Simulation summary

| Formula | Symmetry | Case | Method | Remark | Result | lab value |
|---|---|---|---|---|---|---|
| Li3H2F | P-3m1 | - | PET-MAD-S 1.6 (machine-learned potential) | - | minimum optical phonon frequency ω_min at the Γ point (imaginary modes negative) 202.5 cm-1 | - |
| ordered NiSn1.25Ge0.75 | P-43m | - | r²SCAN | without LO-TO splitting | highest Γ-point phonon frequency 218 cm-1 | - |
| Pb4SSe2Te | R3m | - | PET-MAD-S 1.6 (machine-learned potential) | without LO-TO splitting | highest Γ-point phonon frequency 204 cm-1 | - |
| Sc2CaSrAs2O2 | Pm | - | N12 | - | DOS near EF (about ±0.2 eV) 0.031 states/eV per atom | - |
| Pt3Ir5 | P4/mmm | - | r²SCAN | - | unit-cell parameter a 2.741 Å; lattice parameter c 15.57 Å; theoretical density 21.95 g/cm^3; ⟨dNN⟩ 2.700 Å | - |
| SrHg2As2 | R-3m | - | optB88-vdW | - | volume per atom 28 Å^3/atom | - |
| RuPt3 | I4/mmm | on the lattice of RuIr3 | HSE | - | DOS near EF (about ±0.2 eV) 0.778 states/eV per atom; ⟨vF⟩ 5.210 10⁵ m/s | - |
| Ba2NH | P-3m1 | - | GGA-PBEsol | - | volume per atom 22 Å^3/atom | Ba2NH (R-3m): volume 23.97 Å³/atom (293 K, diffraction) |